Computed values

compound, space group, system, method, remark, IP [eV], observed
CrGeTe3, -, freestanding sheet, GGA-PBEsol, -, 4.89, -
ZrSiO4 (zirconium silicate), I-4m2, "(100)-oriented surface, film thickness 5.6 Å", HSE06@PBE, -, 7.12, -
zinc-blende gallium phosphide(110), -, film thickness 11.6 Å, PBE+D3(BJ), -, 5.28, ionisation energy = 6.01 eV ((110) face)
CGeSi2(100), Pmn21, film thickness 6.7 Å, GGA-PBEsol, -, 4.97, -
CuSi2N3, Cmc21, "(110) surface, 14.2 Å film", r²SCAN, -, 4.57, -
CdNa2Se4Sn(010), C2/m, film thickness 9.9 Å, revPBE, -, 4.72, -
Ag2GeS3, Cmc21, "(010) surface, 10.4 Å film", GGA-PBEsol, -, 5.58, -
ordered Cd0.5Zn0.5S(11-20), R3m, film thickness 7.9 Å, GGA-PBEsol, -, 6.04, -
SiP (silicon phosphide), -, "neutral Si-on-P antisite defect (site 3 of 3) in a sheet, 36-atom supercell", HSE06@PBE, doubtful, 5.74, -
scheelite-type PbWO4, I41/a, "(001) surface, 12.3 Å film", GGA-PBE, -, 7.32, -
β-NOTa(001), -, film thickness 5.2 Å, PBE0@PBE, -, 7.53, -
BaPbSSe, R3m, "(11-20) surface, 6.8 Å film", GGA-PBE, -, 4.05, -
SSeW, R3m, "freestanding sheet, 1L nanosheet", SCAN, doubtful, 6.00, -
SrSnN2, P4/nmm, "(100) surface, 8.0 Å film", GGA-PBEsol, -, 3.76, -
ordered In0.2Ga0.4Al0.4P(100), Imm2, film thickness 7.8 Å, SCAN, -, 5.57, -
CdMgO3Zn(11-20), P3m1, film thickness 7.9 Å, GGA-PBE, -, 5.17, -